Computed values

Mn2NiAuBi2 (R3m)
functional: revPBE
density of electronic states g(E) within roughly 0.2 eV on either side of the Fermi level: 0.226 states/eV per atom
spin polarisation in the vicinity of the Fermi level: 57.36 %
largest atomic spin magnetic moment: 4.015 μ_B

half-Heusler LuAuSn
functional: PBE
density of electronic states g(E) within roughly 0.2 eV on either side of the Fermi level: 0.077 states/eV per atom

Ir2ZnSi2 (P-3m1)
functional: optB88-vdW
density of electronic states g(E) within roughly 0.2 eV on either side of the Fermi level: 0.314 states/eV per atom

orthorhombic Zn3SiTe (Pmmm)
functional: LDA (VWN)
density of electronic states g(E) within roughly 0.2 eV on either side of the Fermi level: 0.286 states/eV per atom

trigonal Cu3Bi2 (P-3m1)
functional: PBE
density of electronic states g(E) within roughly 0.2 eV on either side of the Fermi level: 0.412 states/eV per atom

hexagonal MoCo (P-6m2), at the lattice parameters of MoRu
functional: PW91
density of electronic states g(E) within roughly 0.2 eV on either side of the Fermi level: 1.149 states/eV per atom
average Fermi velocity: 3.504 10⁵ m/s
spin polarisation in the vicinity of the Fermi level: -14.84 %
largest atomic spin magnetic moment: 0.808 μ_B

orthorhombic Ag3Cu3Sn2 (Pmm2)
functional: PBEsol
density of electronic states g(E) within roughly 0.2 eV on either side of the Fermi level: 0.268 states/eV per atom

orthorhombic Fe2Co (Fmmm)
functional: LDA
density of electronic states g(E) within roughly 0.2 eV on either side of the Fermi level: 1.110 states/eV per atom
average Fermi velocity: 3.004 10⁵ m/s
spin polarisation in the vicinity of the Fermi level: -23.24 %
largest atomic spin magnetic moment: 2.347 μ_B

monoclinic VWN (Cm)
functional: LDA
density of electronic states g(E) within roughly 0.2 eV on either side of the Fermi level: 0.741 states/eV per atom

tetragonal La2NiSiSe6 (P4/mmm)
functional: r²SCAN
density of electronic states g(E) within roughly 0.2 eV on either side of the Fermi level: 0.375 states/eV per atom

orthorhombic ZrSiGe (F222), at the lattice parameters of TiSiGe
functional: PBEsol
density of electronic states g(E) within roughly 0.2 eV on either side of the Fermi level: 0.304 states/eV per atom

cubic PtCoSi (F-43m)
functional: optB88-vdW
density of electronic states g(E) within roughly 0.2 eV on either side of the Fermi level: 0.507 states/eV per atom
average Fermi velocity: 5.685 10⁵ m/s

tetragonal Co2PdPtCu4 (P4mm), at a pressure of 10 GPa
functional: PBE
density of electronic states g(E) within roughly 0.2 eV on either side of the Fermi level: 0.700 states/eV per atom
spin polarisation in the vicinity of the Fermi level: -48.18 %
largest atomic spin magnetic moment: 1.707 μ_B

hexagonal YRu3Si2 (P6/mmm), under biaxial strain of -2% in the (0001) plane
functional: PBEsol
remark: doubtful: the k-mesh, or the interpolation on it, may be too coarse
density of electronic states g(E) within roughly 0.2 eV on either side of the Fermi level: 0.936 states/eV per atom

trigonal PdAl2Si2 (P-3m1)
functional: PBE
density of electronic states g(E) within roughly 0.2 eV on either side of the Fermi level: 0.301 states/eV per atom

A15 V3Ge (Pm-3n), under biaxial strain of -1.5% in the (001) plane
functional: LDA
density of electronic states g(E) within roughly 0.2 eV on either side of the Fermi level: 1.262 states/eV per atom
ΔE vs. the undeformed cell: 1.357 meV atom⁻¹
average in-plane stress (tensile positive): -3.386 GPa

orthorhombic TaNbW2Mo2 (Amm2), under biaxial strain of +1.6% in the (100) plane
functional: PBEsol
density of electronic states g(E) within roughly 0.2 eV on either side of the Fermi level: 0.491 states/eV per atom
ΔE vs. the undeformed cell: 11.87 meV atom⁻¹
average in-plane stress (tensile positive): 7.427 GPa

hexagonal LaRu3Si2 (P6/mmm)
functional: rSCAN
density of electronic states g(E) within roughly 0.2 eV on either side of the Fermi level: 0.839 states/eV per atom

orthorhombic FeCo2NiB2 (Fmm2)
functional: PBEsol
density of electronic states g(E) within roughly 0.2 eV on either side of the Fermi level: 1.018 states/eV per atom
spin polarisation in the vicinity of the Fermi level: -47.63 %
largest atomic spin magnetic moment: 1.859 μ_B

NiO (P42/mnm), on the lattice of ZnO
functional: WC
density of electronic states g(E) within roughly 0.2 eV on either side of the Fermi level: 0.857 states/eV per atom
spin polarisation in the vicinity of the Fermi level: -74.60 %
largest atomic spin magnetic moment: 1.527 μ_B
observed: unstrained NiO (rock salt, Fm-3m): ordered moment = 2 μB (for Ni)

trigonal CoPd (P3m1)
functional: RPBE
density of electronic states g(E) within roughly 0.2 eV on either side of the Fermi level: 1.174 states/eV per atom
spin polarisation in the vicinity of the Fermi level: -66.76 %
largest atomic spin magnetic moment: 2.012 μ_B
observed: Co0.5Pd0.5 (alloy, Fm-3m): ordered moment = 1.97 μB (for Co, magnetic diffuse neutron scattering)

cubic perovskite monostrontium ruthenate
functional: PW91
remark: not the ground state
density of electronic states g(E) within roughly 0.2 eV on either side of the Fermi level: 0.448 states/eV per atom
spin polarisation in the vicinity of the Fermi level: -3.27 %
largest atomic spin magnetic moment: 1.266 μ_B
observed: SrRuO3 (Pnma): ordered moment = 1.4 μB (for Ru, neutron powder diffraction)

tetragonal NbTiO4 (P4/mmm), +1.6% strain applied along the [001] axis
functional: LAK
density of electronic states g(E) within roughly 0.2 eV on either side of the Fermi level: 0.531 states/eV per atom
spin polarisation in the vicinity of the Fermi level: 99.93 %
largest atomic spin magnetic moment: 0.631 μ_B

orthorhombic Ti3MoN2 (Imm2)
functional: WC
density of electronic states g(E) within roughly 0.2 eV on either side of the Fermi level: 0.719 states/eV per atom

hexagonal CaCdGe (P-62m), at the lattice parameters of CaCdSn
functional: PBEsol
density of electronic states g(E) within roughly 0.2 eV on either side of the Fermi level: 0.169 states/eV per atom

trigonal Zr2TiN3 (P-3m1)
functional: PBEsol
density of electronic states g(E) within roughly 0.2 eV on either side of the Fermi level: 0.340 states/eV per atom

orthorhombic Ni3Au (Imm2), under biaxial strain of +1.5% in the (010) plane, other dimensions fixed
functional: PBEsol
density of electronic states g(E) within roughly 0.2 eV on either side of the Fermi level: 1.746 states/eV per atom
average Fermi velocity: 1.697 10⁵ m/s
spin polarisation in the vicinity of the Fermi level: -76.67 %
largest atomic spin magnetic moment: 0.576 μ_B
ΔE vs. the undeformed cell: 7.775 meV atom⁻¹
average in-plane stress (tensile positive): 6.465 GPa

hexagonal PtAu (P-6m2)
functional: PBE
density of electronic states g(E) within roughly 0.2 eV on either side of the Fermi level: 0.516 states/eV per atom
average Fermi velocity: 7.200 10⁵ m/s
energy relative to the CuPt-type phase: 17.72 meV atom⁻¹

tetragonal CaIn2SiGe (I4mm), at the lattice parameters of EuIn2SiGe
functional: PBEsol
density of electronic states g(E) within roughly 0.2 eV on either side of the Fermi level: 0.416 states/eV per atom

orthorhombic TaNb3AsP3 (Pmm2), +0.75% strain applied along the [100] axis
functional: PBEsol
remark: doubtful
density of electronic states g(E) within roughly 0.2 eV on either side of the Fermi level: 0.114 states/eV per atom

PdNiSi (Amm2)
functional: revPBE
density of electronic states g(E) within roughly 0.2 eV on either side of the Fermi level: 0.257 states/eV per atom

O'3-NaNiO2 (C2/m)
functional: PBEsol
density of electronic states g(E) within roughly 0.2 eV on either side of the Fermi level: 0.251 states/eV per atom
average Fermi velocity: 1.375 10⁵ m/s
spin polarisation in the vicinity of the Fermi level: 87.06 %
largest atomic spin magnetic moment: 0.701 μ_B
observed: ordered moment = 1 μB (monoclinic Jahn-Teller distorted layered structure, powder, for Ni, neutron diffraction)